Calculated properties

crystal & symmetry & case & theory & remark & result & experiment \\
\hline
Hf2Ti2C3 & No. 12 & (001) face & r2SCAN meta-GGA & - & surface energy 2.3 J/m2 & - \\
Ti2Co3Sn2 & No. 160 & - & r2SCAN meta-GGA & - & formation energy -0.3 eV/atom & - \\
Fe13Ge2 & No. 12 & - & r2SCAN meta-GGA & - & calculated band gap 0.0 eV & - \\
ZrSiO4 & I41/amd & - & HSE06 hybrid DFT & - & Young's modulus in HSE06 278 GPa; shear modulus in HSE06 107 GPa; bulk modulus in HSE06 226 GPa; Young's modulus over density 59.6 GPa cm³/g & Young's modulus = 165 GPa (zircon, ceramic, 298 K), shear modulus = 108.92 GPa (zircon, single crystal, 298 K, Hill average from single-crystal elastic constants, ultrasonic pulse), bulk modulus = 227.9 GPa (zircon, single crystal, 298 K, adiabatic, nonmetamict) \\
Y13Co2 & No. 12 & - & r2SCAN meta-GGA & - & largest atomic moment 1.33 μB; magnetisation 0.00 T; size of the spin polarisation at Fermi level 0.00 %; lead of parallel spins over the best other order -58 meV per magnetic atom & - \\
CaRh5As3 & No. 63 & (021) face & r2SCAN meta-GGA & - & surface energy 1.3 J/m2 & - \\
SrBi2O6 & No. 162 & - & r2SCAN, Reuss's bound at 300 K & - & Reuss bulk modulus at 300 K by r2SCAN 70.3 GPa & - \\
NaNbO2 & No. 194 & - & r2SCAN meta-GGA & - & density 5.64 g/cm³; energy above competing phases -88 meV/atom; cohesive energy 5.76 eV/atom & - \\
K4Al3Si3O12Cl & No. 218 & - & diffusion Monte Carlo on cohesion (with LDA's fixed nodes) & - & cohesive energy by diffusion Monte Carlo 5.72 eV per atom & - \\
Hf4BN3 & No. 194 & - & the RPA on the bulk modulus (on r2SCAN's orbitals) & - & bulk modulus by the RPA 253 GPa & - \\
Sc2CdN & No. 63 & - & r2SCAN meta-GGA & - & formation energy -1.2 eV/atom & - \\
LiBH3 & C2/m & - & the RPA on a reaction (on r2SCAN's orbitals, with some energies from r2SCAN) & from its rivals & mean energy to give off all its H2 by the RPA 0.93 eV per molecule & - \\
half-Heusler TiPtGe & F-43m & - & HSE06 hybrid DFT & - & magnetic moment 0.0 μB/atom & - \\
AgI & F-43m & - & r2SCAN meta-GGA & - & formation energy -0.3 eV/atom & formation enthalpy = -14.91 kcal/mol, or -0.3233 eV/atom (zinc blende (γ)) \\
Ag2GeSeS2 & No. 36 & - & derived from the RPA on the volume (on r2SCAN's orbitals) & - & density by the RPA 5.13 g/cm³ & - \\
thorium oxide telluride (ThOTe) & No. 129 & - & r2SCAN meta-GGA & - & magnetic moment 0.0 μB/atom & - \\
paratellurite (tellurium(IV) oxide) & - & - & HSE06 hybrid DFT & - & calculated least direct gap 4.26 eV & smallest direct gap = 3.79 eV (alpha-TeO2 (paratellurite), powder, diffuse reflectance spectroscopy) \\
Ge2Se3 & No. 14 & - & HSE06 hybrid DFT & - & calculated band gap 1.2 eV & Ge2Se3 (amorphous): optical gap = 1.8 eV \\
YFeW2O8 & No. 2 & - & r2SCAN+U & the magnetic order is undecided & magnetic moment 0.2 μB/atom & - \\
Rb2NaAsF6 & No. 225 & - & AFQMC on cohesion (against r2SCAN) & - & correction by AFQMC to the cohesive energy 0.00 eV per atom & - \\
Zr2Ga & I4/mcm & (110) surface & r2SCAN meta-GGA & - & surface energy 2.0 J/m2 & - \\
Ti5S8 & C2/m & - & r2SCAN meta-GGA & - & shear modulus 53 GPa; Young's modulus 127 GPa & - \\
ZrSb12O20 & No. 197 & - & r2SCAN meta-GGA & - & volume 15 Å³/atom & - \\
RbInTe2 & I4/mcm & - & r2SCAN meta-GGA & - & formation energy -0.9 eV/atom & - \\